First-principles data

Compound & Symmetry & System & Theory & Remark & Result & experiment \\
\hline
ZnSiN$_2$ & R3m & - & DFT-HSE06 & - & calculated band-gap energy 2.06 eV & - \\
niobium cobalt germanide (NbCoGe) & P6$_3$mc & - & SOGGA11 & - & volume per atom 15.2 A^3/atom & - \\
LiAsSe$_2$ & R3m & - & DFT (LDA) & - & calculated direct band gap 1.182 eV & LiAsSe2 (Cc): optical gap = 1.06 eV (at an unstated temperature) \\
V-Mo compound V$_3$Mo$_5$ & P4/mmm & at 16 GPa & PET-OMat-S (machine-learned potential) & without LO-TO splitting & highest Γ-point phonon frequency 324 cm-1 & - \\
InGa4P2Bi3 & R3m & - & DFT-PBEsol & - & electronic DOS in a window of about ±0.2 eV centered on the Fermi energy 0.118 states/eV per atom & - \\
AgHfPd2 & P4/mmm & - & HSEsol & - & calculated band-gap energy 0.00 eV & - \\
AgBrCl & P2/m & - & rVV10 & - & volume per atom 26.3 A^3/atom & - \\
iridium nickel germanide (IrNiGe) & P4/nmm & - & AM05 & - & electronic DOS in a window of about ±0.2 eV centered on the Fermi energy 0.897 states/eV per atom & - \\
Al$_4$N$_3$P & Cm & - & PET-OMAD-S (machine-learned potential) & - & Debye temperature from elastic constants 690.2 K & - \\
Zn-Ni-In compound ZnNi$_2$In & P6$_3$/mmc & - & DFT (LDA) & doubtful: it includes the strain energy of another functional's geometry & enthalpy of formation -0.18 eV atom⁻¹ & - \\
Zn4S3Se & P-4m2 & at 16 GPa & CHGNet 0.3.0 (machine-learned potential) & without LO-TO splitting & highest Γ-point phonon frequency 366 cm-1 & - \\
tantalum niobium tungsten carbide (Ta$_2$Nb$_3$WC$_6$) & P3m1 & - & optB88-vdW & - & electronic DOS in a window of about ±0.4 eV centered on the Fermi energy 0.382 states/eV per atom & - \\
Ni5PtB6 & Cm & - & DFT-HSE06 & - & enthalpy of formation -0.11 eV atom⁻¹ & - \\
ZnAlAsS & R3m & - & DFT-r2SCAN & without LO-TO splitting & highest Γ-point phonon frequency 410 cm-1 & - \\
lead selenide (PbSe$_2$) & I4/mcm & +1.5% biaxial strain in the (001) plane, other dimensions held & DFT-r2SCAN & - & mean nearest-neighbour distance 2.670 Å; min. Pb–1NN distance 3.239 Å; maximum distance from Pb to its first-shell neighbors 3.239 Å & - \\
ordered In$_{0.2}$Ga$_{0.6}$Al$_{0.2}$Sb & R3m & -2% biaxial strain in the (0001) plane & DFT-HSE06 & - & calculated band-gap energy 0.56 eV & - \\
ordered Ba$_{0.5}$Sr$_{0.5}$ScSe$_3$ & Cm & - & MACE-MPA-0+D3(BJ) (machine-learned potential) & - & lowest q = 0 optical phonon frequency ν$_{opt}$ (minus sign if imaginary) 48.41 cm-1 & - \\
Mg-In compound MgIn$_2$ & P-62m & - & DFT (LDA) & doubtful & electronic DOS in a window of about ±0.2 eV centered on the Fermi energy 0.456 states/eV per atom & - \\
Sr$_2$TeI$_2$ & P-3m1 & - & vdW-DF-cx & - & lowest q = 0 optical phonon frequency ν$_{opt}$ (minus sign if imaginary) 47.17 cm-1 & - \\
cadmium aluminum fluoride (CdAlF$_6$) & R-3 & - & DFT-r2SCAN & - & enthalpy of formation -2.74 eV atom⁻¹ & - \\
zirconium sulfide (ZrS) & P4/nmm & +2% biaxial strain in the (001) plane & LDA (VWN) & doubtful & ⟨v$_F$⟩ 4.926 10⁵ m/s & - \\
ordered Sc$_{0.75}$Al$_{0.25}$N & Cmmm & - & DFT-PBEsol & without LO-TO splitting & highest Γ-point phonon frequency 692 cm-1 & - \\
Co-Pt compound Co$_4$Pt & Immm & - & DFT-r2SCAN & - & net magnetization 1.61 μ_B/atom & - \\
ordered Cd$_{0.2}$Mg$_{0.8}$S$_{0.8}$Se$_{0.2}$ & I-4m2 & -4.5% biaxial strain in the (110) plane & PET-OMat-S (machine-learned potential) & - & volume per atom 23.5 A^3/atom & - \\
lithium iron silicide (LiFe$_2$Si) & Fm-3m & - & DFT-HSE06 & - & net magnetization 1.59 μ_B/atom & - \\
rhombohedral BiFeO$_3$ & - & -1.5% uniaxial strain along [0001], other dimensions held & DFT-PBEsol & without LO-TO splitting & highest Γ-point phonon frequency 569 cm-1 & unstrained BiFeO3 (rhombohedral R3c): highest zone-centre phonon = 525 cm⁻¹ (bulk sample, E mode, Raman spectroscopy) \\
NiIr5 & P-6m2 & - & DFT-r2SCAN & - & electronic DOS in a window of about ±0.2 eV centered on the Fermi energy 1.223 states/eV per atom; Drude plasma energy ħω_p averaged over directions 6.954 eV; in-plane Drude plasma frequency 7.299 eV; bare c-axis plasma frequency ω$_p$,c 6.208 eV; orientation-averaged ρλ product 5.564 10⁻¹⁶ Ω m²; product of resistivity and electron mean free path in the ab plane 5.166 10⁻¹⁶ Ω m² & - \\
AgGa3As2Se2 & P-4m2 & on the lattice of AgAl3As2Se2 & r2SCAN0 & - & calculated direct band gap 1.829 eV & - \\
kesterite Cu$_2$ZnSnSe$_4$ & - & at 1.5 GPa & DFT-PBEsol & - & lowest q = 0 optical phonon frequency ν$_{opt}$ (minus sign if imaginary) 55.89 cm-1; lattice thermal conductivity (κ$_{xx}$ + κ$_{yy}$ + κ$_{zz}$)/3 at 300 K 7.595 W/m-K; phonon thermal conductivity κ$_{ph}$ in the plane normal to c at 300 K 7.630 W/m-K; lattice contribution to the c-axis thermal conductivity at 300 K 7.526 W/m-K; κ$_l$,avg (300 K, no isotope scattering) 7.720 W/m-K & Cu2ZnSnSe4 (I-4) at ambient pressure: thermal conductivity = 3.2 W/(m K), thermal conductivity = 3.3 W/(m K) (300 K) \\
BaCaO2 & P63/mmc & - & MACE-MPA-0+D3(BJ) (machine-learned potential) & without LO-TO splitting & highest Γ-point phonon frequency 452 cm-1 & - \\
Co-Fe compound Co$_2$Fe$_3$ & C2/m & - & DFT-r2SCAN & without LO-TO splitting & highest Γ-point phonon frequency 302 cm-1 & - \\
sodium lithium thallium bromide (Na$_2$LiTl$_2$Br$_5$) & C2/m & - & HSEsol & - & electron effective mass 0.61 m₀ & - \\